First-principles data

cubic ordered Cd<sub>0.75</sub>Zn<sub>0.25</sub>Se (space group #215) | DFT-PBEsol | Hill-averaged Poisson ratio 0.353 | longitudinal sound speed in the polycrystalline material 3.771 km/s | aggregate shear-wave velocity V<sub>S</sub> 1.797 km/s | elastic Debye temperature θ<sub>D</sub> 201.4 K
cubic Mn<sub>3</sub>GaN (space group #221), FM ordering | hybrid DFT (HSE06) | magnetization M 1.84 μB/atom
tetragonal Hf<sub>2</sub>ZrSnO<sub>8</sub> (space group #111) | DFT-PBE | formation energy from the elements -2.99 eV atom⁻¹
orthorhombic K<sub>2</sub>MnS<sub>2</sub> (space group #72), +1.6% uniaxial deformation along [100], cell otherwise fixed | DFT-PBEsol | magnetization M 1.00 μB/atom
D022 TaAl<sub>3</sub> | DFT (LDA) | K<sub>0</sub> 146 GPa
tetragonal ordered Hf<sub>0.5</sub>Zr<sub>0.5</sub>GeO<sub>4</sub> (space group #82), (001) plane strained biaxially by +1.5% | mBJ | electron band mass 1.76 mₑ
In4P2AsSb (space group Pm), +1.5% uniaxial strain along [001] | DFT (r2SCAN) | strain energy 1.568 meV atom⁻¹ | stress along the uniaxial loading direction (positive for tension) 1.182 GPa
trigonal ordered Cd<sub>0.5</sub>Zn<sub>0.5</sub>S (space group #156), (0001) plane strained biaxially by -3% | DFT-PBE (remark: doubtful) | total (electronic + ionic) dielectric constant 9.6
monoclinic NbMn<sub>7</sub>O<sub>12</sub> (space group #8) | PBE+U | formation energy from the elements -2.12 eV atom⁻¹
rhombohedral ordered EuSe<sub>0.5</sub>Te<sub>0.5</sub> (space group #166), (0001) plane strained biaxially by +1.6% | DFT-PBEsol | magnetization M 3.50 μB/atom
cubic Cu<sub>2</sub>AgIn (space group #216) | DFT (r2SCAN) | DOS within ~0.2 eV of E<sub>F</sub> 0.256 states/eV per atom | ⟨v<sub>F</sub>⟩ 13.43 10⁵ m/s
GeC, isolated sheet | GFN1-xTB (tight binding) (remark: without LO-TO splitting) | highest-frequency Γ mode without LO–TO splitting 803 cm^-1
orthorhombic TiSiO<sub>4</sub> (space group #65) | vdW-DF | hole effective mass (harmonic mean over directions) 1.929 mₑ
Sr2RuSnO6 (space group P4/mcc) | DFT-PBE (remark: doubtful: it includes the strain energy of another functional's geometry) | energy per atom referenced to the I4/m atomic arrangement -8.588 meV atom⁻¹
orthorhombic ordered PbZr<sub>0.5</sub>Ti<sub>0.5</sub>O<sub>3</sub> (space group #25) | hybrid DFT (HSE06) | calculated bandgap 3.68 eV
rhombohedral ordered Cd<sub>0.5</sub>Zn<sub>0.5</sub>GeO<sub>3</sub> (space group #146) | MACE-MPA-0 (machine-learned potential) | K<sub>0</sub> 97 GPa
orthorhombic CdIn<sub>2</sub>Se<sub>4</sub> (space group #40) | HSEsol (remark: doubtful: it includes the strain energy of another functional's geometry) | energy per atom referenced to the I-42m atomic arrangement 14.98 meV atom⁻¹
Sc4GaN5 (space group R-3m), on the lattice of Sc4InN5 | DFT (LDA) | calculated smallest direct gap 1.256 eV
WSeTe, isolated sheet, biaxially strained in plane by +2% | MS2 (remark: doubtful) | ionisation energy 4.84 eV
Zr2TiPdSi4 (space group Pm), +1.5% uniaxial strain along [001] | DFT-PBEsol | V/N 15.9 Å^3/atom
orthorhombic ordered Ge<sub>0.5</sub>Si<sub>0.5</sub>O<sub>2</sub> (space group #69) | DFT-PBE | longest center-to-vertex distance in the O coordination polyhedron 1.752 angstrom
AlInO3 (space group R-3) | DFT (r2SCAN) | ρ<sub>calc</sub> 5.988 g/cm^3 | mean nearest-neighbour distance 1.935 angstrom | unit cell dimension a 5.098 angstrom | unit-cell edge length c 14.03 angstrom | avg. NN distance at the Al site (6 neighbors) 1.930 angstrom
monoclinic Sn<sub>4</sub>Ge<sub>3</sub> (space group #12), (010) plane strained biaxially by -2.4% | DFT-PBE (remark: doubtful) | strain energy 4.599 meV atom⁻¹
cubic CsPbBr<sub>3</sub>, at a pressure of 1.5 GPa | DFT (LDA) | electron band mass 0.18 mₑ
orthorhombic Ga<sub>3</sub>Al<sub>2</sub>NSb<sub>4</sub> (space group #44) | DFT-PBEsol | V/N 24.1 Å^3/atom
monoclinic ordered CoGe<sub>0.5</sub>Si<sub>0.5</sub> (space group #11) | DFT-PBEsol | ρ<sub>calc</sub> 7.563 g/cm^3 | mean nearest-neighbour distance 2.280 angstrom | unit cell dimension a 5.314 angstrom | unit-cell edge length b 3.001 angstrom | unit-cell edge length c 6.019 angstrom | conventional-cell β 90.18 degrees
CdZn3F8 (space group C2/m) | revPBE+D3(BJ) | formation energy from the elements -2.14 eV atom⁻¹
AgLi7O4 (space group R-3m) | DFT-PBEsol (remark: without LO-TO splitting) | highest-frequency Γ mode without LO–TO splitting 825 cm^-1
orthorhombic KNbO<sub>3</sub> | DFT-PBEsol | V/N 12.8 Å^3/atom; vs measured: volume 12.94 Å³/atom (diffraction)
KSbP2 (space group Fd-3m) | SevenNet-l3i5 (machine-learned potential) | V/N 42.9 Å^3/atom
tetragonal BaMnSb<sub>2</sub> (space group #139) | HSEsol | largest single-site spin moment (m<sub>max</sub>) 4.234 μ_B; vs measured: ordered moment 3.95 μB (for Mn, at 4 K, by neutron diffraction, on a single crystal)
K3Cl2Br (space group P-3m1) | GW (G0W0@PBE) | calculated smallest direct gap 7.314 eV